Formula; Symmetry; System; Theory; Remark; Result; measured
ReNi₅; P6̄2m; -; PET-OMat-S (machine-learned potential); -; bulk modulus 234 GPa; -
thortveitite-type In₂Si₂O₇; -; -; DFT (PBEsol); -; calculated smallest direct gap 2.846 eV; -
VRu; Cmmm; -; DFT (r2SCAN); -; formation enthalpy -0.28 eV per atom; -
BaSr₂SnO; P4/mmm; -; DFT (r2SCAN); -; "Hill-averaged shear modulus G_H 34.09 GPa; modulus of elasticity (Hill average) 81.82 GPa; highest Gamma-point phonon wavenumber of the calculated cell 252.5 1/cm; energy relative to the composition-weighted average of Ba₃SnO and Sr₃SnO in their Pm3̄m forms 27.00 meV atom⁻¹; polycrystalline Poisson's ratio ν (Hill average) 0.200; speed of sound (longitudinal, polycrystalline) 4.230 km s⁻¹"; -
HgTlAlSeTe₃; P1; -; AM05; -; mean atomic volume 32.5 A^3/atom; -
CsRbCa2AsSb; P4mm; -; DFT (PBEsol); -; mean atomic volume 37.8 A^3/atom; -
KCu₄P₃; R3̄m; -; DFT (r2SCAN); -; formation enthalpy -0.17 eV per atom; -
MgRh₅; P6̄2m; -; AM05; -; calculated band-gap energy 0.00 eV; -
monoclinic NO2; P21/c; -; HSE06+D3; -; mean atomic volume 13.2 A^3/atom; volume 13.54 Å³/atom (228 K, diffraction)
ordered Mg₀.₂₅Hg₀.₂₅Zn₀.₂₅Cd₀.₂₅Te; Cm; -; hybrid DFT (HSE06); -; calculated band-gap energy 1.36 eV; -
WRu₃O₈; Immm; -; r2SCAN-L; -; DOS within ~0.4 eV of E_F 0.481 states/eV per atom; -
stannite-type Cu₂CdSiTe₄; -; ε_biax = +1% in the (110) plane; SevenNet-l3i5+D3(BJ) (machine-learned potential); -; "energy relative to the unstrained structure 1.499 meV atom⁻¹; mean in-plane stress σ_∥ (positive = tensile) 0.874 GPa"; -
LaAl2Si2; P-3m1; +2% biaxial strain in the (0001) plane; PBEsol+D3; -; calculated band-gap energy 0.00 eV; -
Sr₂Ag; Pnnm; at 1 gigapascals; r2SCAN+SOC; -; mean atomic volume 41.5 A^3/atom; -
MgHg4SSeTe3; Cm; -; AM05; doubtful: it includes the strain energy of another functional's geometry; formation enthalpy -0.35 eV per atom; -
MgCuAl; P6̄2m; -; hybrid DFT (HSE06); -; mean atomic volume 16.5 A^3/atom; -
Ca₂Al₂Se₅; P3̄m1; -; r2SCAN+D3(BJ); -; mean atomic volume 25.6 A^3/atom; -
La₂Rh; Fm3̄m; -; optPBE-vdW; without LO-TO splitting; highest optical phonon frequency at Γ 103 1/cm; -
ordered Ga₀.₇₅Al₀.₂₅As₀.₂₅Sb₀.₂₅P₀.₅; Pmm2; -; DFT (r2SCAN); doubtful; electron effective mass m* 0.18 m_0; -
Hf₄SnPbAs₆; I4̄2m; -; PET-OMat-S (machine-learned potential); -; formation enthalpy -0.51 eV per atom; -
CaSnF₆; P312; at 4 gigapascals; QSGW; -; calculated smallest direct gap 12.01 eV; -
Na₂CdSe₂; P3m1; with the lattice vectors of Na₂CdS₂; DD-RSH-CAM; -; calculated smallest direct gap 2.076 eV; -
Mg₃V₂O₈; Cmce; ε_biax = +1% in the (100) plane; MACE-MPA-0 (machine-learned potential); -; mean atomic volume 11.7 A^3/atom; -
KRb3Br3ClF4; Amm2; -; DFT (PBEsol); -; "polycrystalline transverse sound velocity 1.516 km s⁻¹; Debye temperature Θ_D from the average sound velocity 172.6 K"; -